Simulation summary

* PbDy₂Te₄ (#10): r²SCAN+rVV10 (remark: 4f levels left out) theoretical bandgap energy 1.33 eV
* Cr₃Ir₇ (#12): r²SCAN, from the Fermi surface ⟨ħω_p⟩ 3.84 eV
* Sc₄TaRu₅(215) (#123): DFT-r2SCAN WF 3.68 eV
* Y₃GaO(110) (#63): r²SCAN+rVV10 WF 2.92 eV
* Na₂BaMnV₂O₈(112̄0) (#147): r²SCAN+U E_surf 0.73 J m⁻²
* CaCoAsH (P4/nmm): DFT-r2SCAN maximum local magnetic moment 0.94 Bohr magnetons, magnetic polarization J 0.00 T, abs(P(EF)) 0.00 %, FM stabilisation energy against the most favourable competing order -4 meV per magnetic atom
* Er₂OsCd (#123): r²SCAN+rVV10, for its lowest face surface formation energy per unit area 1.14 J m⁻², electron work function 3.46 eV
* Ti3Mo3B4 (Amm2), (031) surface: DFT-r2SCAN E_surf 3.27 J m⁻²
* BaHfSi₃O₉ (#188): r²SCAN0 net spin moment 0.00 Bohr magnetons per atom
* CaPtZn2 (Pnma), (010) surface: DFT-r2SCAN E_surf 1.01 J m⁻²
* VBe₄(116) (#139): DFT-r2SCAN WF 4.41 eV
* germanium diarsenide (GeAs₂) (#55): vdW-DF-cx volume 23.1 Å^3/atom
* CuZn8Ta15N32 (C2), (001) surface: DFT-r2SCAN (remark: may be polar) E_surf 1.40 J m⁻²
* Ta₂V₃Mn (#194): DFT-r2SCAN net spin moment 0.00 Bohr magnetons per atom
* MgCd₂Se₂S(100) (#36): DFT-r2SCAN E_surf 0.36 J m⁻²
* Li2UO4 (Pnma): DFT-HSE06 theoretical bandgap energy 3.97 eV
* Fe2Ni (Cmcm): DFT-r2SCAN maximum local magnetic moment 3.05 Bohr magnetons, magnetic polarization J 2.20 T, abs(P(EF)) 34 %, FM stabilisation energy against the most favourable competing order 97 meV per magnetic atom
* Mg3ZnV16O36 (P1): r²SCAN+U formation energy -2.46 eV/atom
* RbAuO₂ (#63): DFT-r2SCAN formation energy -0.89 eV/atom
* TeSe (P1): r²SCAN+rVV10 theoretical bandgap energy 0.65 eV [measured: Se0.5Te0.5 (alloy, P3121): optical gap 0.75 eV (approximate, nominal composition, optical absorption)]
* iron ditelluride (FeTe₂) (#58): LAK volume 27.8 Å^3/atom
* BaLa₂Ta₂N₆(101) (#139): DFT-r2SCAN E_surf 1.05 J m⁻²
* ilmenite-type NaNbO3 (R-3), (0001) surface: DFT-r2SCAN E_surf 0.45 J m⁻²
* MgAuSb (#216): DFT-r2SCAN crystallographic density Dx 8.38 g/cm³, decomposition energy ΔEd (compound minus competing phases) -75 meV per atom, E_coh per atom 3.04 eV/atom, total density of states (TDOS) at EF 0.13 per eV per atom
* Bi₂TeS₂ (#160): QSGW theoretical bandgap energy 1.35 eV
* La₃Te₄ (#220): r²SCAN+rVV10 formation energy -1.87 eV/atom
* ThMn₂Si₂(104) (#139): DFT-r2SCAN E_surf 1.61 J m⁻²
* SrMg2Ga2N4 (P4/m), neutral Ga vacancy: DFT-r2SCAN change in total cell magnetization due to one vacancy 1 Bohr magnetons
* TmRh3B (Pm-3m): DFT-r2SCAN (remark: 4f moments left out; the magnetic order is undecided) net spin moment 0.09 Bohr magnetons per atom [measured: saturation moment per atom 1.16 μB (polycrystal, magnetization at 2 K in 120 kOe)]
* GaAlTeO₆ (#102): r²SCAN+rVV10 net spin moment 0.00 Bohr magnetons per atom
* ordered V₅Ge₁.₅Si₁.₅(001) (#42): DFT-r2SCAN (remark: on the first side of (001), next to V) Ea(H₂* dissociation, r2SCAN) 0.05 eV, r2SCAN TS energy for H₂ dissociation relative to the gas-phase molecule and clean surface -0.43 eV
* FeB-type YPt: DFT-r2SCAN net spin moment 0.00 Bohr magnetons per atom